GGA-PBE predicts that SrAu₂GeS₄ (space group I222) has a largest principal effective mass of holes of 2.25 m0, a DOS effective mass md* for holes of 0.87 m0, an energy separation to the next band at the valence band maximum of 0.75 eV and a closest approach in energy of the top valence band to the next lower band around the VBM of 0.67 eV.
As measured, K0.5Na0.5Cl (alloy, Fm-3m) has a density of 2.0538 g/cm³ (X-ray density from lattice constant). r2SCAN+rVV10 predicts that ordered K₀.₅Na₀.₅Cl (space group Pmmn) has a calculated density of 2.11 g/cm^3 and an atomization energy per atom of 3.35 eV atom⁻¹.
r2SCAN, for the best-conducting or the mean polarisation gives MoI₂F₆ (space group Fmmm) a lowest plasmon energy for the electric field along the most conductive direction or averaged over directions of 3.63 eV.
GGA-PBEsol predicts that LaCu2Ga2 (space group I4/mmm) has a formation enthalpy of -0.44 eV atom⁻¹.
Experimentally, BaO (Fm-3m) has a band gap of 3.95 eV. DD-r2SCANH with spin-orbit coupling gives BaO (space group Cmcm) a theoretical band gap of 4.57 eV.
r²SCAN predicts that Cr₂(CN₂)₃ (space group R3̄c) has a theoretical band gap of 1.86 eV.
an independent-particle absorption spectrum (r2SCAN, shifted to HSE06's gap) predicts that CsNbMoO₆ (space group Ima2) has a Δn at 589 nm of 0.177, a n(589 nm) of 2.23 and a theoretical optical absorption edge minus bandgap of 0.15 eV.
r²SCAN gives spinel Y₂CdSe₄ an optical dielectric constant of 6.40.
AMSET in r2SCAN predicts that SnS₂ (space group Pc) (temperature: 300, carriers: holes, doping: 19) has a Seebeck coefficient calculated with AMSET at room temperature and a hole concentration of 10¹⁹ cm⁻³ of 390 μV K⁻¹.
r²SCAN gives PdAuAl₄ (space group I4₁/amd) a calculated density of 6.45 g/cm^3, a signed distance to the hull of all other phases (positive above) of 14 meV per atom, an atomization energy per atom of 4.21 eV atom⁻¹ and a density of states at the Fermi energy of 0.34 per eV per atom.
r2SCAN+rVV10 predicts that CrWHS₄ (space group P3m1) has a volume of 16.5 Å³/atom.
r2SCAN+rVV10 gives Tl4SeCl2 (space group I-42d) a formation enthalpy of -0.85 eV atom⁻¹.
r²SCAN gives CuGaAl (space group P4mm) a volume of 15.2 Å³/atom.
r²SCAN predicts that NaFe₂As₂ (space group I4/mmm) (non-spin-polarized) has a volume of 16.1 Å³/atom.
r²SCAN gives Ba₂Mn₂SbAsF₂ (space group P4mm) a conduction-band density of states effective mass of 3.20 m0, an effective electron mass mn* in the direction of lowest mass of 1.88 m0, an effective electron mass mn* in the direction of largest mass of 5.71 m0, an energy of the next band above the CBM at the same k-point, relative to the CBM of 0.12 eV, a DOS effective mass md* for holes of 2.16 m0 and a hole effective mass in the lightest direction of 0.37 m0.
GGA-PBEsol predicts that LiTi₂O₄ (space group Imm2) (wavelength: 633, thickness: 200) has a b* (yellowness/blueness) of 1, a chroma √(a*² + b*²) of 22, a solar absorption efficiency of a flat surface of 67 %, a visible light transmittance of a film 200 nm thick of 17 %, a width of the energy window where the principal components of Re ε differ in sign of 1.66 eV and a reflectance difference between polarizations at 633 nm of 32 points.
r2SCAN+rVV10 predicts that CsYZnSe₃ (space group Cmcm) has a conduction-band density of states effective mass of 0.93 m0, an effective electron mass mn* in the direction of lowest mass of 0.28 m0, an effective electron mass mn* in the direction of largest mass of 2.37 m0, an energy of the next band above the CBM at the same k-point, relative to the CBM of 0.48 eV, a DOS effective mass md* for holes of 1.16 m0 and a hole effective mass in the lightest direction of 0.27 m0.
r2SCAN+rVV10 predicts that zinc-blende Ge₀.₅Si₀.₅ has a formation enthalpy of 0.01 eV atom⁻¹.
GGA-PBEsol predicts that CsScO₂ (space group I4̄2d) has a static dielectric constant ε0 of 12.3.
r2SCAN+rVV10 gives CsPH₂ (space group Amm2) a calculated density of 3.20 g/cm^3, a signed distance to the hull of all other phases (positive above) of -65 meV per atom and an atomization energy per atom of 2.65 eV atom⁻¹.
GGA-PBEsol predicts that PdCu₂ (space group I4/mmm) has a formation enthalpy of -0.09 eV atom⁻¹.
G0W0@r2SCAN (with r2SCAN's spin-orbit coupling added) gives InS (space group Pnnm) a minimum vertical band gap from one-shot GW with spin-orbit coupling of 2.68 eV and a theoretical minimum direct gap minus fundamental gap from G0W0 with spin-orbit coupling of 0.31 eV.
HSE06 predicts that Tl₂Cu₂HfTe₄ (space group C222) has a theoretical smallest direct gap of 1.67 eV.
r2SCAN+rVV10 predicts that PrPd₂In (space group P6₃/mmc) has a calculated density of 9.16 g/cm^3, a signed distance to the hull of all other phases (positive above) of -18 meV per atom and a density of states at the Fermi energy of 0.51 per eV per atom.
strained cells' stresses (r2SCAN) predicts that CaHgO₂ (space group R3̄m) (temperature: 300, bands: hse06, carriers: holes, doping: 19) has a longitudinal elastic constant supplied to AMSET of 99 GPa.
r2SCAN+rVV10 gives K2PtCl6-type Rb₂HfCl₆ a theoretical band gap of 4.48 eV.
HSE06 predicts that NaTlS (space group P4/nmm) (remark: without LO-TO splitting) has a highest phonon wavenumber at q = 0 (without LO–TO splitting) of 201 cm^-1.
r²SCAN predicts that VSi (space group P2₁3) has a total magnetic moment per atom of 0.00 Bohr magnetons per atom.
HSE06 predicts that gamma-LaB₃O₆ has a theoretical band gap of 7.34 eV.
r²SCAN predicts that Sc3ZnC (space group Pm-3m) (wavelength: 633, thickness: 10) has a lowest plasma energy ħω_p over all polarisations of 2.36 eV, a spectral reflectance at 633 nm of 38 %, a −ε1/ε2 at 633 nm of 0.00, a CIE L* of 73, an a* of -4 and a b* (yellowness/blueness) of -11.
r²SCAN predicts that SrAu₂GaSi (space group P4/nmm) has a formation enthalpy of -0.52 eV atom⁻¹.
phonons alone in r2SCAN, at 300 K gives SnP (space group I4mm) an electron mean free path λ at room temperature (r2SCAN) of 14.9 nm.